{"compound": "Ga4InP5", "space_group": "R3m", "system": "(11-20) surface plane, slab thickness = 5.9 Å", "method": "DFT-LDA", "electron affinity [eV]": 5.04}
{"compound": "MgLa3O", "space_group": "Pm-3m", "system": "neutral O vacancy, 40-atom cell", "method": "HSE", "density of states within about 0.4 eV of the Fermi level [states/eV per atom]": 0.760}
{"compound": "ZnPd2Ti", "space_group": "I4/mmm", "system": "zirconium substituting for titanium, site fraction 1/8", "method": "HSE", "remark": "doubtful: it includes the strain energy of another functional's geometry", "substitution energy [eV]": -0.21}
{"compound": "Au5Zn2", "space_group": "C2/c", "system": "(001) surface, 7.3 Å film", "method": "vdW-DF2", "remark": "doubtful: it includes the strain energy of another functional's geometry", "surface energy [J/m²]": 0.74}
{"compound": "Ti4SnN2O", "space_group": "Amm2", "method": "r²SCAN", "lattice constant a [Å]": 11.83, "lattice constant b [Å]": 3.064, "lattice constant c [Å]": 5.304, "density [g/cm³]": 6.121, "mean distance to the nearest neighbour [Å]": 2.204, "mean distance from Sn to its 12 nearest neighbours [Å]": 2.998}
{"compound": "Zn4HgSTe4", "space_group": "Imm2", "method": "MACE-MPA-0 (machine-learned potential)", "formation energy [eV per atom]": -0.45}
{"compound": "D022 InPd3", "system": "platinum substituting for palladium (site 1 of 2), site fraction 1/24", "method": "r2SCAN+rVV10", "substitution energy [eV]": 0.16}
{"compound": "W2B", "space_group": "I4/mcm", "method": "GGA-PBEsol", "volume [Å³ per atom]": 12.1, "measured": "volume = 12.26 Å³/atom (diffraction)"}
{"compound": "Ir5Y2P2", "space_group": "P4/mmm", "system": "neutral iridium vacancy (12-fold site), 36-atom host supercell, chemical potentials taken from the elemental phases", "method": "PET-OMat-S (machine-learned potential)", "formation energy [eV]": 1.69}
{"compound": "Zn2Ag5Mg5", "space_group": "C2/m", "system": "neutral magnesium vacancy (site 2 of 3), 36 atoms per supercell", "method": "GGA-PBEsol", "density of states within about 0.4 eV of the Fermi level [states/eV per atom]": 0.311}
{"compound": "ScLaO3", "space_group": "R3c", "method": "GGA-PBEsol", "shear modulus (Hill average) [GPa]": 76.77, "Young's modulus (Hill average) [GPa]": 194.4, "Poisson's ratio (Hill average)": 0.266, "longitudinal speed of sound in a polycrystal [km/s]": 6.415, "transverse speed of sound in a polycrystal [km/s]": 3.621, "elastic Debye temperature [K]": 508.0}
{"compound": "AgAuLa2Mg4", "space_group": "Amm2", "method": "r2SCAN+SOC", "density of states within about 0.4 eV of the Fermi level [states/eV per atom]": 0.594}
{"compound": "Cd4Si3GeP4As4", "space_group": "P1", "method": "r²SCAN", "volume [Å³ per atom]": 22.9}
{"compound": "GaIn7As6Sb2", "space_group": "Pm", "system": "mercury substituting for indium (site 6 of 7), site fraction 1/14", "method": "r2SCAN+rVV10+SOC", "remark": "doubtful: it includes the strain energy of another functional's geometry", "substitution energy [eV]": 1.20}
{"compound": "Y3Sc2In3N8", "space_group": "Cm", "system": "neutral Y-on-In antisite (site 3 of 3), 32-atom cell, from the pure elements", "method": "r2SCAN+D3(BJ)", "formation energy [eV]": -3.92}
{"compound": "Pt4La3Ge2Si2", "space_group": "Immm", "method": "r²SCAN", "lattice constant a [Å]": 4.276, "lattice constant b [Å]": 4.324, "lattice constant c [Å]": 24.78}